Calculated properties

formula, space group, theory, remark, result, experiment
MnFeO3, "P-1, #2", a test of r²SCAN+U's magnetic order (no splitting calculated), -, HSE06 mean altermagnetic band splitting 0.000 eV, -
Pt5B4, "Cmcm, #63", DFT-PBE, -, rigidity modulus 65 GPa; Young's modulus E 174 GPa, -
Hf2V2C3, "C2/m, #12", DFT-r2SCAN, -, density 9.72 g/cm3; energy above the lowest-energy combination of other phases 21 meV per atom; cohesive energy 7.26 eV/atom; electronic density of states at the Fermi level N(E_F) 0.369 per eV per atom, -
Ca5Pt3Au2, "Cmcm, #63", DFT-r2SCAN, -, density 8.25 g/cm3; energy above the lowest-energy combination of other phases 8 meV per atom; cohesive energy 4.36 eV/atom; electronic density of states at the Fermi level N(E_F) 0.29 per eV per atom, -
Mn2Sb2Te5, "P-3m1, #164", r²SCAN+rVV10, -, calculated energy gap 0.53 eV, -
Ba2MnSiN5, "Cc, #9", DFT-r2SCAN, -, E_form -0.74 eV/atom, -
LiFeCl4, "P-42c, #112", r²SCAN+rVV10, -, max. AM spin splitting 0.30 eV; average AM spin splitting 0.059 eV; stabilization energy of the best altermagnetic state over the best non-altermagnetic state 1.2 meV per magnetic atom, -
CsAu3O2, "Cmcm, #63", r²SCAN+rVV10, -, E_form -0.41 eV/atom, -
MgSb2O6, "P-31m, #162", DFT-HSE06, -, calculated energy gap 4.36 eV, "MgSb2O6 (P42/mnm): optical gap 4.3 eV (powder, optical)"
LiBPO4F, Cc, DFT-HSE06, -, calculated smallest direct gap 8.69 eV, -
PON, P212121, DFT-r2SCAN, -, atomic volume 12.2 Å³/atom, -
defect chalcopyrite HgIn2Se4, -, r²SCAN+rVV10, -, density 6.20 g/cm3; energy above the lowest-energy combination of other phases -22 meV per atom; cohesive energy 2.98 eV/atom, density 6.3 g/cm³ (defect chalcopyrite)
Cs4RbI5, I4/m, DFT-r2SCAN, -, magnetic moment 0.00 Bohr magnetons per atom, -
ScSn2NbO6, "R3m, #160", r²SCAN+rVV10, -, E_form -2.51 eV/atom, -
Ba3Nb2O8, R-3, r²SCAN+rVV10, -, density 5.41 g/cm3; cohesive energy 6.51 eV/atom, -
NaH2BS3O12, "P1, #1", DFT-HSE06, -, calculated energy gap 8.24 eV, -
TbOBr, "P4/nmm, #129", DFT-PBE, -, density 6.00 g/cm3; energy above the lowest-energy combination of other phases -78 meV per atom, -
NbSiS2Br6, "P-1, #2", r²SCAN+D4, -, E_form -0.95 eV/atom, -
TiTaTc, I4mm, r²SCAN+rVV10, -, E_form -0.41 eV/atom, -
CoFe(AsO4)2, "P-4, #81", r²SCAN+U, -, density 3.17 g/cm3, -
Tb3AuO6, "P-1, #2", DFT-HSE06, 4f levels left out, calculated energy gap 3.63 eV, -
CuMnF4, "P2_1, #4", r²SCAN+U, -, density 4.77 g/cm3; energy above the lowest-energy combination of other phases 11 meV per atom, -
BeUN2, Cmcm, DFT-r2SCAN, -, magnetic moment 0.00 Bohr magnetons per atom, -
BaBOF3, "Cc, #9", DFT-r2SCAN, -, atomic volume 12.7 Å³/atom, BaBOF3 (Pnma): volume 14.17 Å³/atom (diffraction)
NaB2AsO6, R-3, DFT-r2SCAN, -, atomic volume 9.7 Å³/atom, -
LiInSi2O6 clinopyroxene, -, DFT-HSE06, -, calculated smallest direct gap 5.84 eV, -
HfCS, "P-3m1, #164", r²SCAN+rVV10, -, E_form -0.74 eV/atom, -
Mn5Fe2S8, "P-42m, #111", r²SCAN+rVV10, -, magnetic moment 1.00 Bohr magnetons per atom, -
Li6SeS2, Immm, DFT-PBE, -, calculated energy gap 3.16 eV, -
NaRhF6, "R-3, #148", DFT-r2SCAN, -, maximum atomic magnetic moment μ_max 1.01 μ_B; J_s 0.21 T; energy change from FM to the most stable non-FM ordering 0.0 meV per magnetic atom, -
NaTi2N3, Cmc21, DFT-r2SCAN, -, density 3.31 g/cm3; cohesive energy 5.56 eV/atom, -
CoTeO3, Pnma, "PBEsol+DMFT at 600 K, paramagnetic", -, "largest DMFT instantaneous on-site magnetic moment (z component) 2.90 μ_B; DMFT long-time local moment along one axis in the paramagnetic state, maximum over sites 2.9 μ_B; DMFT band gap in the paramagnetic phase 3.7 eV", -